C11H6Cl2FN (P-1): calculated and measured properties

Volume
- calculated, r²SCAN+rVV10: 11.28 Å³/atom
- expt.: 12.08 Å³/atom (296 K, diffraction)